Simulation summary

According to r²SCAN+rVV10, Cs3Pa2S7 (space group Cmmm) has a volume of 31 Å³ per atom.
According to r²SCAN+rVV10, tetragonal Br1 Cu2 Te1 (space group No. 99) has a volume of 23 Å³ per atom.
According to r²SCAN+rVV10, rhombohedral Br2 C1 Lu2 (space group No. 166) has a volume of 22 Å³ per atom.
At the r²SCAN+rVV10 level, monoclinic cesium thallium telluride Cs₃Tl₂Te₄ (space group No. 15) shows a volume of 47 Å³ per atom.
At the r²SCAN level, C36 HfZn₂ shows a volume of 16 Å³ per atom. In the lab, HfZn2 (Fd-3m) shows a volume of 16.34 Å³/atom (diffraction).
According to r²SCAN, monoclinic intermetallic CrCo₃Ni₂ (space group No. 12) has a volume of 11 Å³ per atom.
At the r²SCAN+rVV10 level, NiVSe4 (space group P2/m) shows a volume of 20 Å³ per atom.
At the r²SCAN+rVV10 level, monoclinic C₁₅H₁₈Br₃ClO₃ (space group No. 5) shows a volume of 11 Å³ per atom.
At the r²SCAN+rVV10 level, triclinic C₇H₄N₃OTl (space group No. 2) shows a volume of 12 Å³ per atom. Measurements on it find a volume of 12.14 Å³/atom (120 K, diffraction).
At the r²SCAN level, orthorhombic barium silver niobium oxide BaAg₂Nb₂O₇ (space group No. 44) shows a volume of 14 Å³ per atom.
According to r²SCAN+rVV10, orthorhombic Cl3 Cs2 I1 Pd1 (space group No. 38) has a volume of 38 Å³ per atom.
At the r²SCAN level, hexagonal holmium cobalt boride HoCo₃B₂ (space group No. 191) shows a volume of 11 Å³ per atom. Experimentally, it has a volume of 10.99 Å³/atom (diffraction).
According to r²SCAN, tetragonal intermetallic Nb₂FeIn (space group No. 123) has a volume of 17 Å³ per atom.
According to r²SCAN, rhombohedral strontium protactinium oxide Sr₃PaO₆ (space group No. 148) has a volume of 18 Å³ per atom.
According to r²SCAN, Y4Se7 (space group P-42m) has a volume of 24 Å³ per atom.
According to r²SCAN, tetragonal Cs3 F8 Te1 (space group No. 121) has a volume of 20 Å³ per atom.
According to r²SCAN+rVV10, trigonal sodium lithium cerium chloride NaLiCeCl₆ (space group No. 163) has a volume of 25 Å³ per atom.
At the r²SCAN+rVV10 level, rhombohedral C1 Se2 Ta2 (space group No. 166) shows a volume of 17 Å³ per atom.
At the r²SCAN level, tetragonal intermetallic SrRhPtSn₂ (space group No. 129) shows a volume of 23 Å³ per atom.
At the r²SCAN level, BaNiIn2 (space group Cmcm) shows a volume of 26 Å³ per atom.
At the r²SCAN level, orthorhombic intermetallic La₅Ni₂Au₂ (space group No. 64) shows a volume of 27 Å³ per atom.
According to r²SCAN, Sr2AgSn2 (space group C2/m) has a volume of 30 Å³ per atom.
At the r²SCAN+U level, Ce2Br3Cl2 (space group C2/m) shows a volume of 31 Å³ per atom.
At the r²SCAN level, tetragonal yttrium copper antimonide Y₅Cu₂Sb (space group No. 140) shows a volume of 25 Å³ per atom.